First-principles data

Al6NAsSb4 (C2, #5) by HSE06 hybrid DFT → theoretical widest DOS gap near the Fermi level E_F 0.344 eV, theoretical highest occupied to lowest unoccupied eigenvalue gap 0.344 eV
(001) scheelite-type VGdO4 surface, 8.5 Å thick by GGA-PBEsol → magnetic moment 1.17 μ_B/atom
chalcopyrite AlAgTe2, vanadium incorporated on the silver sublattice, 1 of 8 replaced by HSE06 hybrid DFT → theoretical widest DOS gap near the Fermi level E_F 0.839 eV, theoretical highest occupied to lowest unoccupied eigenvalue gap 0.839 eV, net spin magnetic moment per cell 4 μ_B, largest single-site spin moment (m_max) 3.189 μ_B; vs observed: undoped AlAgTe2 (chalcopyrite, I-42d): band gap = 2.2 eV
TiHfO4 (I4_1md, #109) by DFT-LDA → formation enthalpy -3.68 eV atom⁻¹; vs observed: TiHfO4 (orthorhombic alpha-PbO2 type, disordered, Pbcn): formation enthalpy = -2034 kJ/mol (powder, 298 K, oxide-melt solution calorimetry with tabulated oxide enthalpies)